## Cr2F3Cl3, two-dimensional crystal, +0.8% uniaxial strain in its plane, at right angles to a shortest lattice vector
DFT-PBEsol results
theoretical energy gap: 1.4 eV

## Ni3PtCo3Fe in P4mm, -1% uniaxial strain along [001]
DFT-PBE results
volume per atom: 12 Å³/atom

## SnCsI2Br in Imma, C2/m order
DFT-PBE results
hole eff. mass (directional harmonic avg.): 0.063 m_e
Voigt–Reuss–Hill shear modulus: 8.18 GPa
polycrystalline Young's modulus (Hill): 21.02 GPa
maximum phonon frequency at Γ (simulation cell): 124.1 cm⁻¹
ν (Hill average): 0.285
polycrystalline P-wave velocity: 2.577 km/s

## NiCo4Rh in Cm
PET-OMat-S (machine-learned potential) results
remark: without LO-TO splitting
highest Γ-point phonon frequency: 286 cm⁻¹

## ordered Ge0.25Si0.75 in P-4m2, -1.5% biaxial strain in the (100) plane
DFT-PBE results
volume per atom: 21 Å³/atom

## ordered NbTiSe2.5Te1.5 in Pm
r²SCAN+D3(BJ) results
ρ_calc: 6.057 g/cm3
average nearest-neighbor distance: 2.625 Å
unit-cell parameter a: 6.169 Å
length of lattice vector b: 3.565 Å
c-axis length: 13.20 Å
∠(a, c) of the conventional cell: 90.17 degrees

## HfZrMo2N4 in Pmm2, +2% biaxial strain in the (001) plane, other dimensions held
DFT-PBEsol results
density of states within about 0.2 eV of the Fermi energy: 0.326 states/eV per atom
E_strain: 18.89 meV atom⁻¹
average in-plane stress (tensile positive): 13.80 GPa

## Ge2SbInS5 in P3m1
rev-vdW-DF2 results
hole eff. mass (directional harmonic avg.): 1.223 m_e

## PbSrTl2I6 in C2/m
DFT-PBEsol results
theoretical energy gap: 2.2 eV

## InAg in R-3m, +1% biaxial strain in the (0001) plane
DFT-PBEsol results
volume per atom: 20 Å³/atom

## ZnFe4Li3O8 in P-1
DFT-r2SCAN results
max. atomic spin moment ms: 4.060 Bohr magnetons

## Hf6C5 in C2/m
PBEsol+SOC results
density of states within about 0.4 eV of the Fermi energy: 0.232 states/eV per atom

## Ni2Na2CS in P4mm, -2% biaxial strain in the (001) plane
DFT-PBEsol results
density of states within about 0.2 eV of the Fermi energy: 0.485 states/eV per atom
E_strain: 5.551 meV atom⁻¹
average in-plane stress (tensile positive): -2.527 GPa

## tiemannite (mercury selenide)
Stillinger-Weber (force field) results
volume per atom: 28 Å³/atom
observed: volume 28.07 Å³/atom (diffraction)

## Zr4C3N in R-3m
DFT-r2SCAN results
remark: doubtful: it includes the strain energy of another functional's geometry
heat of formation: -1.3 eV per atom

## AlB4As5 in R3m
DFT-PBE results
volume per atom: 16 Å³/atom